Computed values

When FeOCl (Pmmn) is measured, the band gap is 1.9 eV. Within B3LYP, FeOCl (Pmmn) (on the r2SCAN+U+rVV10 structure) (remark: it relaxed far from the starting structure) is found to have a theoretical Eg of 2.89 eV.

In experiments on ThO2 (Fm-3m), the band gap is 5.4 eV (fluorite (cubic), single crystal, spectroscopic ellipsometry). ThO2 (Fm-3m) was studied in PBE0, where its theoretical Eg equals 6.88 eV.

In experiments on InBr (Cmcm), the band gap is 2.13 eV (single crystal, 2 K, wavelength-modulated absorption). InBr (Cmcm) was studied in PBE, where its theoretical Eg equals 1.27 eV.

When As2O3 (P21/c) is measured, the band gap is 4.0 eV (monoclinic). Within r2SCANh, claudetite I (As2O3) is found to have a theoretical Eg of 5.09 eV.

AlLiO2 (P41212) was studied in HSEsol, where its theoretical Eg equals 6.53 eV.

Experimentally, InSb2Se4Br (C2/m) has a band gap of 1.35 eV (UV-vis diffuse reflectance). InSb2Se4Br (C2/m) (on the r2SCAN+rVV10 structure) was studied in G0W0 from PBE, where its theoretical Eg equals 1.58 eV.

Experimentally, CuP2 (P21/c) has a band gap of 1.55 eV (optical absorption edge at room temperature). Within r2SCANh, CuP2 (P21/c) is found to have a theoretical Eg of 1.53 eV.

As measured, RbSc(SeO3)2 (P63mc) has an optical gap of 4.9 eV (298 K, UV-vis diffuse reflectance). RbSc(SeO3)2 (P63mc) (on the r2SCAN structure) was studied in an optimally tuned hybrid with spin-orbit coupling, where its theoretical Eg equals 7.26 eV.

Experimentally, InSb (F-43m) has a band gap of 0.18 eV (zincblende, 298 K). Within HSE06, corrected for spin-orbit coupling, zincblende InSb is found to have a theoretical Eg of 0.00 eV.

uvarovite (Cr2Ca3Si3O12) was studied in revPBE+D3, where its theoretical Eg equals 2.37 eV.

Experimentally, FeLuO3 (Pnma) has an optical gap of 2.06 eV (orthorhombic perovskite, powder, UV-visible absorbance). FeLuO3 orthoferrite was studied in B3LYP, where its theoretical Eg equals 3.57 eV.

In the lab, Ti4O7 (phase not stated) shows an optical gap of 0.25 eV (low-temperature phase, approximate, optical absorption onset). Within GLLB-SC, Magnéli phase Ti4O7 (based on the r²SCAN + U crystal structure) is found to have a theoretical Eg of 0.91 eV.

In the lab, CaSe (Fm-3m) shows a band gap of 3.85 eV (NaCl type, single crystal, 2 K, indirect, X conduction band to Gamma valence band). rock-salt CaSe (Fm-3m) was studied in HSE06+D3, where its theoretical Eg equals 2.86 eV.

Within r2SCAN0, InNaTe2 (I4/mcm) is found to have a theoretical Eg of 2.31 eV.

As measured, Bi2S3 (Pnma) has a band gap of 1.3 eV (direct). stibnite-type Bi2S3 (at the r2SCAN+rVV10 geometry) was studied in PBEsol-1/2, where its theoretical Eg equals 2.45 eV.

When Tl6SeI4 (P4/mnc) is measured, the band gap is 1.86 eV. Tl6SeI4 (P4/mnc) was studied in LAK, where its theoretical Eg equals 2.14 eV.

Experiment gives CdCu2GeS4 (Pmn21) a band gap of 2.0 eV (wurtz-stannite, 300 K, average or recommended value). wurtzite-stannite CdCu2GeS4 (r²SCAN-relaxed geometry) was studied in TASK, where its theoretical Eg equals 1.39 eV.

Experiment gives InAs (F-43m) a band gap of 0.35 eV (bulk). Within G0W0 from r2SCAN, zincblende InAs (at the r2SCAN+rVV10 geometry) is found to have a theoretical Eg of 0.34 eV.

Within r2SCAN0, CuCd(SeO3)2 (P21/c) (on the r2SCAN structure) is found to have a theoretical Eg of 5.43 eV.

As measured, ZrBaO3 (Pm-3m) has a band gap of 5.33 eV (cubic perovskite). Within HSE06 with spin-orbit coupling, cubic perovskite ZrBaO3 (r²SCAN-relaxed geometry) is found to have a theoretical Eg of 4.66 eV.

Within HSE06+D3, Eu2O6S (C2/c) is found to have a theoretical Eg of 3.10 eV.

Within HSE06+D3, half-Heusler TiPtSn (F-43m) is found to have a theoretical Eg of 1.40 eV.

When InGdBa2Se5 (Cmc21) is measured, the band gap is 2.24 eV (diffuse reflectance). InGdBa2Se5 (Cmc21) was studied in r2SCANh, where its theoretical Eg equals 2.17 eV.

Within r2SCAN0, MnCsBr3 (P63/mmc) is found to have a theoretical Eg of 5.99 eV.

When InSe (R3m) is measured, the band gap is 1.32 eV (rhombohedral, indirect). Within r2SCANh, rhombohedral InSe is found to have a theoretical Eg of 1.37 eV.

Measurements on In(OH)3 (Im-3) find a band gap of 5.17 eV. Within LAK, In(OH)3 (R-3) (on the r2SCAN structure) is found to have a theoretical Eg of 3.73 eV.

Within rVV10, Sr2Co2O5 (Ima2) is found to have a theoretical Eg of 0.00 eV.

Within optB86b-vdW, Ba2B10O17 (P-1) is found to have a theoretical Eg of 5.80 eV.

In experiments on Hg3Cs2S4 (Ibam), the band gap is 2.81 eV (direct). Within evGW0, Hg3Cs2S4 (Ibam) (at the r2SCAN+rVV10 geometry) is found to have a theoretical Eg of 3.47 eV.

Measurements on ScN (Fm-3m) find a band gap of 1.2 eV (rock salt, ARPES). Within HSE06, rocksalt ScN (Fm-3m) is found to have a theoretical Eg of 0.91 eV.

When MgSr2Si2O7 (P-421m) is measured, the optical gap is 7.29 eV (powder, 10 K, host exciton peak in synchrotron VUV excitation spectrum). melilite-type MgSr2Si2O7 (r²SCAN-relaxed geometry) was studied in evGW0, where its theoretical Eg equals 8.08 eV.

Experiment gives VPbO3Cl (Pnma) a band gap of 2.25 eV (powder, diffuse reflectance). VPbO3Cl (Pnma) was studied in PBE0, where its theoretical Eg equals 4.19 eV.